compound & space group & theory & remark & result & observed \\
\hline
Li$_2$Ba$_4$TiTcO$_6$F$_6$ & I4/mmm & r2SCAN+rVV10 & - & largest site-resolved magnetic moment 1.51 μ_B; magnetisation μ$_{0M}$ 0.00 T; energy by which FM order is favored over the best competing order -57 meV per magnetic atom & - \\
TiV$_3$N$_4$ & Pm-3m & r2SCAN & - & largest site-resolved magnetic moment 1.34 μ_B; magnetisation μ$_{0M}$ 0.00 T; absolute spin polarisation at the Fermi level 0.00 %; energy by which FM order is favored over the best competing order -181.6 meV per magnetic atom & - \\
ZrRuO$_4$ & P-1 & r2SCAN & - & largest site-resolved magnetic moment 1.10 μ_B; magnetisation μ$_{0M}$ 0.01 T; absolute spin polarisation at the Fermi level 2 % & - \\
Y$_2$Sc$_2$ZrP$_3$ & C222$_1$ & r2SCAN+rVV10 & - & largest site-resolved magnetic moment 0.31 μ_B; magnetisation μ$_{0M}$ 0.00 T; absolute spin polarisation at the Fermi level 0.00 %; energy by which FM order is favored over the best competing order -22 meV per magnetic atom & - \\
BaCo$_4$N$_2$ & I-4m2 & r2SCAN & - & largest site-resolved magnetic moment 1.53 μ_B; magnetisation μ$_{0M}$ 0.00 T; energy by which FM order is favored over the best competing order -106 meV per magnetic atom & - \\
FeRu2Pd & P-6m2 & r2SCAN & - & largest site-resolved magnetic moment 2.76 μ_B; magnetisation μ$_{0M}$ 0.00 T; absolute spin polarisation at the Fermi level 0.00 %; energy by which FM order is favored over the best competing order -135 meV per magnetic atom & - \\
CuMgCoO3 & Cm & r2SCAN+U & - & largest site-resolved magnetic moment 2.57 μ_B; magnetisation μ$_{0M}$ 0.40 T; energy by which FM order is favored over the best competing order -51 meV per magnetic atom & - \\
NiRh$_4$Bi$_5$ & Cmmm & r2SCAN+rVV10 & the magnetic order is undecided & largest site-resolved magnetic moment 0.50 μ_B; magnetisation μ$_{0M}$ 0.01 T; absolute spin polarisation at the Fermi level 8 %; energy by which FM order is favored over the best competing order -2 meV per magnetic atom & - \\
TiTaCr & C2 & r2SCAN & - & largest site-resolved magnetic moment 2.63 μ_B; magnetisation μ$_{0M}$ 0.01 T; absolute spin polarisation at the Fermi level 5 % & - \\
langbeinite-type Tl$_2$Mn$_2$(SO$_4$)$_3$ & - & r2SCAN+U+rVV10 & the magnetic order is undecided & largest site-resolved magnetic moment 4.29 μ_B; magnetisation μ$_{0M}$ 0.00 T; energy by which FM order is favored over the best competing order -3 meV per magnetic atom & - \\
RuO3 & R-3c & r2SCAN+rVV10 & the magnetic order is undecided & largest site-resolved magnetic moment 0.58 μ_B; magnetisation μ$_{0M}$ 0.00 T; absolute spin polarisation at the Fermi level 0.00 %; energy by which FM order is favored over the best competing order -2.7 meV per magnetic atom & - \\
RbAgFeF6 & Pnma & r2SCAN+U & - & largest site-resolved magnetic moment 4.05 μ_B; magnetisation μ$_{0M}$ 0.00 T; energy by which FM order is favored over the best competing order -38 meV per magnetic atom & - \\
In$_3$WO$_6$ & P2/c & r2SCAN & the magnetic order is undecided & largest site-resolved magnetic moment 0.52 μ_B; magnetisation μ$_{0M}$ 0.08 T; absolute spin polarisation at the Fermi level 70 % & - \\
CuFe$_3$O$_5$ & P-62m & r2SCAN+U & - & largest site-resolved magnetic moment 3.73 μ_B; magnetisation μ$_{0M}$ 0.00 T & - \\
Sr$_3$Sc$_3$Sb$_4$ & C2/m & r2SCAN & the magnetic order is undecided & largest site-resolved magnetic moment 0.64 μ_B; magnetisation μ$_{0M}$ 0.11 T; absolute spin polarisation at the Fermi level 63 %; energy by which FM order is favored over the best competing order 0.0 meV per magnetic atom & - \\
WCo$_5$Ir$_2$B$_2$ & C2/m & r2SCAN & the magnetic order is undecided & largest site-resolved magnetic moment 2.09 μ_B; magnetisation μ$_{0M}$ 0.80 T; absolute spin polarisation at the Fermi level 50 %; energy by which FM order is favored over the best competing order 1 meV per magnetic atom & - \\
Cr3ReO8 & P-3m1 & HSE06 & the magnetic order is undecided & largest site-resolved magnetic moment 2.31 μ_B; magnetisation μ$_{0M}$ 0.00 T; energy by which FM order is favored over the best competing order -27 meV per magnetic atom & - \\
iron phosphate & P-1 & r2SCAN+U & - & largest site-resolved magnetic moment 3.38 μ_B; magnetisation μ$_{0M}$ 0.00 T; energy by which FM order is favored over the best competing order -3 meV per magnetic atom & FePO4 (Pnma): ordered moment = 4.15 μB (for Fe, at 2 K, by neutron diffraction, on a powder) \\
V$_9$InSn$_2$ & P4$_2$/mmc & r2SCAN & - & largest site-resolved magnetic moment 1.58 μ_B; magnetisation μ$_{0M}$ 0.00 T; absolute spin polarisation at the Fermi level 0.00 %; energy by which FM order is favored over the best competing order -81 meV per magnetic atom & - \\
CaV2TcO8 & C2/m & HSE06 & - & largest site-resolved magnetic moment 1.67 μ_B; magnetisation μ$_{0M}$ 0.00 T; energy by which FM order is favored over the best competing order -9 meV per magnetic atom & - \\
MgNi3C & Pm-3m & r2SCAN & the magnetic order is undecided & largest site-resolved magnetic moment 0.16 μ_B; magnetisation μ$_{0M}$ 0.12 T; absolute spin polarisation at the Fermi level 65 %; energy by which FM order is favored over the best competing order 1.3 meV per magnetic atom & - \\
FeIr3 & I-43m & r2SCAN & - & largest site-resolved magnetic moment 3.08 μ_B; magnetisation μ$_{0M}$ 0.57 T; absolute spin polarisation at the Fermi level 7 %; energy by which FM order is favored over the best competing order 8 meV per magnetic atom & - \\
Fe$_2$VO$_5$ & C2/c & HSE06 & - & largest site-resolved magnetic moment 4.00 μ_B; magnetisation μ$_{0M}$ 0.00 T; energy by which FM order is favored over the best competing order -67 meV per magnetic atom & - \\
Cr$_4$HfTe$_5$ & P-6m2 & r2SCAN & - & largest site-resolved magnetic moment 3.86 μ_B; magnetisation μ$_{0M}$ 0.78 T; absolute spin polarisation at the Fermi level 90 %; energy by which FM order is favored over the best competing order 18 meV per magnetic atom & - \\
Cu2Ni3S4 & P-43m & r2SCAN+rVV10 & - & largest site-resolved magnetic moment 0.65 μ_B; magnetisation μ$_{0M}$ 0.07 T; absolute spin polarisation at the Fermi level 9 %; energy by which FM order is favored over the best competing order -6 meV per magnetic atom & - \\
Fe$_{12}$ThO$_{20}$ & F23 & r2SCAN & - & largest site-resolved magnetic moment 3.43 μ_B; magnetisation μ$_{0M}$ 0.00 T; energy by which FM order is favored over the best competing order -447 meV per magnetic atom & - \\
FeTiB$_2$O$_6$ & P-1 & r2SCAN+U & the magnetic order is undecided & largest site-resolved magnetic moment 3.41 μ_B; magnetisation μ$_{0M}$ 0.45 T; energy by which FM order is favored over the best competing order 0.0 meV per magnetic atom & - \\
FeAuF$_5$ & C2/c & r2SCAN+rVV10 & - & largest site-resolved magnetic moment 3.96 μ_B; magnetisation μ$_{0M}$ 0.47 T; energy by which FM order is favored over the best competing order 5 meV per magnetic atom & - \\
HfTiSe3 & C2/m & r2SCAN+rVV10 & - & largest site-resolved magnetic moment 1.16 μ_B; magnetisation μ$_{0M}$ 0.00 T; absolute spin polarisation at the Fermi level 57 %; energy by which FM order is favored over the best competing order -20 meV per magnetic atom & - \\
WNi & I4$_1$/amd & r2SCAN & - & largest site-resolved magnetic moment 0.53 μ_B; magnetisation μ$_{0M}$ 0.41 T; absolute spin polarisation at the Fermi level 56 %; energy by which FM order is favored over the best competing order 21.5 meV per magnetic atom & - \\
Ti$_{12}$MnAl$_3$ & P-6m2 & r2SCAN & - & largest site-resolved magnetic moment 3.69 μ_B; magnetisation μ$_{0M}$ 0.00 T; absolute spin polarisation at the Fermi level 0.00 %; energy by which FM order is favored over the best competing order -91 meV per magnetic atom & - \\
KNi$_5$Cu$_3$ & P3 & r2SCAN & the magnetic order is undecided & largest site-resolved magnetic moment 0.82 μ_B; magnetisation μ$_{0M}$ 0.26 T; absolute spin polarisation at the Fermi level 62 %; energy by which FM order is favored over the best competing order 0.0 meV per magnetic atom & - \\